DFT results

With DFT-r2SCAN, we obtain for SnMgK₂Te₄ in I4̄2m, No. 121 a min. optical phonon freq. at Γ (imag. as negative) of 56.73 cm⁻¹. With r2SCAN+SOC, we obtain for La2AgCu in P4/mmm a calculated energy gap of 0.0 eV. Calculations on GaCuRhCa₂ in Imm2, No. 44 (at 2 GPa) with DFT-r2SCAN yield a mean atomic volume of 20 Å^3/atom. With vdW-DF3-opt1, we obtain for L10 PdZn in P4/mmm a mean atomic volume of 14 Å^3/atom. As measured, PdZn (P4/mmm) has a volume of 14.06 Å³/atom (diffraction).